First-principles data

When TiSi2 in Fm-3m is calculated with PET-MAD-S 1.6 (machine-learned potential), the E_form is 0.07 eV per atom. As measured, TiSi2 (orthorhombic, Fddd) has a formation enthalpy of -42.9 kcal/mol. We ran PBE on Al1 In1 Sb2 in P-4m2, tetragonal (remark: doubtful) and found that its lowest ω_opt(Γ) (< 0 if imaginary) is 32.80 1/cm. We ran PBEsol on S1 Se4 Sn3 Te1 in Cm, monoclinic (on the lattice of Pt3TeSSe4) and found that its mean NN distance is 2.612 Å and its average nearest-neighbor distance at the 6-coordinate Sn site is 2.667 Å. We ran PET-OMat-S+D3(BJ) (machine-learned potential) on W2Se3Te in P3m1 (P3m1 order with 20% unlike pairs) and found that its energy measured from that of the P-3m1 ordering with an unlike-pair fraction of 20% is 0.016 meV atom⁻¹. When Cu1 Ta1 in P63/mmc, hexagonal is calculated with PBE (remark: doubtful), the density of electronic states g(E) within roughly 0.2 eV on either side of the Fermi level is 0.443 states/eV per atom and the average Fermi velocity is 3.426 10⁵ m/s. When lithium chloride in P63mc, hexagonal is calculated with PBE+D3, the calculated bandgap energy is 6.00 eV. Experimentally, LiCl (rock salt, Fm-3m) has a band gap of 9.4 eV (mostly low-temperature values). We ran LDA on B2 Hf1 Ti1 in P21/m, monoclinic (+0.5% biaxial strain in the (001) plane) and found that its mean atomic volume is 11.4 Å^3/atom. We ran PET-MAD-S 1.6 (machine-learned potential) on Al1 In2 N6 Sc3 in P3m1, trigonal and found that its elastic constant C44 is 57.31 GPa, its Poisson's ratio (Hill) is 0.338, its isotropic aggregate VP is 6.799 km/s, its vt (polycrystal) is 3.366 km/s and its elastic Debye temperature θD is 465.6 K. We ran PBE on Hf2 N4 Ti1 V1 in P2/m, monoclinic and found that its cell length a is 5.307 Å, its cell parameter along the b axis is 3.128 Å, its c-axis length is 5.411 Å, its ρ is 10.07 g/cm3, its mean NN distance is 2.181 Å and its cell angle beta (conventional cell) is 110.0 degrees. We ran r2SCAN on SrGa2Se4 in Cccm (+1.2% biaxial strain in the (010) plane) and found that its mean atomic volume is 27.7 Å^3/atom. We ran PBE+rVV10L on Hf1 O6 Sr2 Ti1 in P4mm, tetragonal and found that its E_form is -3.32 eV per atom. When Al2 B3 P5 in R3m, rhombohedral is calculated with PBEsol, the mean atomic volume is 14.8 Å^3/atom. We ran vdW-DF2 on Ge1 O6 Si2 in C2, monoclinic (-3% biaxial strain in the (001) plane) and found that its electron effective mass m* is 0.55 m0. We ran PBEsol on B2 Fe1 Ni1 in P21/m, monoclinic and found that its mean atomic volume is 7.7 Å^3/atom. When Hf1 O8 Ru2 Ti1 in P2/m, monoclinic (-1.2% uniaxial strain along [100]) is calculated with r2SCAN, the ΔE vs. the undeformed cell is 0.674 meV atom⁻¹ and the stress along the uniaxial loading direction (positive for tension) is -1.458 GPa. When rock-salt gallium nitride (at 10 GPa) is calculated with LDA, the mean atomic volume is 8.8 Å^3/atom. Experiment gives GaN (P63mc) at ambient pressure a volume of 11.52 Å³/atom (diffraction).